Simulation summary

PBEsol gives triclinic BaSrB₂S₅ (P1) a lowest zone-center optical phonon frequency (negative if imaginary) of 55.83 cm⁻¹, an average ε∞ of 4.333 and a polarization-averaged long-wavelength refractive index of 2.082.
PBEsol gives InAl3NSb3 (R3m) a lowest zone-center optical phonon frequency (negative if imaginary) of 33.54 cm⁻¹.
HSE06 gives tetragonal Ba₃CoN₂O (P4/mmm) a maximum local spin moment of 2.308 Bohr magnetons.
PET-MAD-S 1.6 (machine-learned potential) predicts that orthorhombic Na₄Be₄AsP₃ (Imm2) has a lowest zone-center optical phonon frequency (negative if imaginary) of 91.39 cm⁻¹.
PBEsol gives monoclinic BaSe₃ (C2/m) a V/N of 28.2 Å^3/atom. Experimentally, BaSe3 (P-421m) has a volume of 28.15 Å³/atom (diffraction).
r2SCAN gives orthorhombic Rb (Fddd) (remark: doubtful) a nearest-neighbor distance averaged over all atoms of 4.606 Å and a closest interatomic contact involving rubidium of 4.606 Å.
MACE-MPA-0+D3(BJ) (machine-learned potential) gives 2H-WS₂ (+0.75% isotropic strain within the (0001) plane) a V/N of 18.1 Å^3/atom. In experiments on unstrained WS2 (P63/mmc), the volume is 17.68 Å³/atom (diffraction).
GW (G0W0 from HSE06) gives LaAuOS (P4/nmm) a theoretical direct gap Eg,dir of 1.459 eV.